crystal; space group; system; method; remark; result; observed
WS2; -; freestanding sheet, -1% biaxial strain in its plane; GGA-PBE; -; "strain energy 3.215 meV atom⁻¹; average in-plane stress σ2D (+ tensile, − compressive) -1.621 N/m"; -
CdMnPI; Cm; -2% biaxial strain in the (001) plane; GGA-PBEsol; -; volume per atom 23.1 Å³/atom; -
W4Se5S3; Cm; -1.2% biaxial strain in the (100) plane; HSE06+D3(BJ); -; calculated band-gap energy 1.36 eV; -
ordered In0.75Ga0.25Se0.625S0.375; P3m1; +3% uniaxial strain along [1-100], other dimensions held; PBE+D3(BJ); doubtful: the gap is so narrow that the bands may be inverted; hole effective mass mh* harmonically averaged over directions 0.118 mₑ; -
ZrCo6Ge3Si3; P-6m2; -; GGA-PBE; -; formation enthalpy -0.41 eV per atom; -
C; Fd-3m; -2% biaxial strain in the (001) plane; r²SCAN; -; "strain energy 18.09 meV atom⁻¹; average of the two in-plane principal stresses (tension taken as positive) -25.95 GPa"; -
WSSe; P3m1; -0.75% uniaxial strain along [11-20]; GFN1-xTB (tight binding); -; calculated minimum direct band gap 1.397 eV; WSSe (alloy, P63/mmc): optical gap = 1.77 eV (1 layer, micro-photoluminescence peak)
Bi3SbTe6; -; freestanding sheet; PBE+D3; -; hole effective mass mh* harmonically averaged over directions 0.445 mₑ; -
In2S3; R-3m; -0.75% biaxial strain in the (0001) plane; HSE06@PBE; -; calculated minimum direct band gap 1.708 eV; unstrained In2S3 (β, tetragonal, spinel type, I41/amd): smallest direct gap = 2.03 eV
TiMo2NbO8; C2/m; -; GGA-PBEsol; not the ground state; net magnetic moment μ 0.13 μ_B/atom; -
Sn2CO2; I-4m2; -; LDA; doubtful: the gap is so narrow that the bands may be crossed or inverted; calculated band-gap energy 0.08 eV; -
ordered Hf0.75Zr0.25S2; P-42m; -; r²SCAN; -; formation enthalpy -1.55 eV per atom; -